[r²SCAN] BiGaCd2O6 in No. 146: volume = 12.2 Å³/atom
[HSE] SnGeO4 in I41md: computed energy gap = 3.15 eV
[BEEF-vdW] Ti3Zn in I4/mmm: computed energy gap = 0.00 eV
[MGGAC] RbCsS2 in No. 26: computed energy gap = 2.67 eV
[GGA-PBEsol] ScGe2SbTe5 in Cm: lowest optical-branch frequency at the BZ center (negative for an imaginary mode) = 11.49 cm^-1
[GGA-PBEsol] ScEu4Ba in No. 123: transverse sound velocity v_t of the polycrystalline aggregate = 1.361 km/s, Debye temperature derived from elastic moduli = 134.1 K
[GGA-PBEsol] Ca3SrN2Br2 in No. 6: theoretical density = 3.928 g/cm^3, nearest-neighbor distance averaged over all atoms = 2.607 Å, unit-cell parameter a = 6.453 Å, b-axis lattice constant = 3.724 Å, cell parameter along the c axis = 7.288 Å, lattice angle β of the conventional cell = 107.2 degrees
[MN15-L] MnRb2Cl4Br2 in No. 139 (remark: doubtful): harmonic mean of the directional hole effective masses = 1.518 m₀
[r²SCAN+D3(BJ)] VLiBeO4 in No. 82 (remark: doubtful): harmonic mean of the directional hole effective masses = 5.265 m₀
[PET-OMat-S (machine-learned potential)] Mg4SnS4Te in R3m: bulk modulus = 58 GPa
[GGA-PBEsol] YNaSeTe in No. 24, (001) in-plane biaxial strain of +1.6%: volume = 31.8 Å³/atom
[evGW@r²SCAN] TlCu2BSe4 in No. 82: computed energy gap = 0.41 eV
[PET-OMAD-S (machine-learned potential)] HfSiO4 in P-421m: volume = 10.0 Å³/atom; vs measured: HfSiO4 (I41/amd): volume 10.73 Å³/atom (diffraction)
[AK13] barium gallate in No. 40: harmonic mean of the directional hole effective masses = 1.799 m₀
[MS1] FeMnLaGe2 in No. 119: computed energy gap = 0.00 eV
[SCAN+rVV10] Zr3Sn in Pm-3m: density of states within about 0.2 eV of the Fermi energy = 1.101 states/eV per atom, mean Fermi velocity ⟨v_F⟩ = 3.174 10⁵ m/s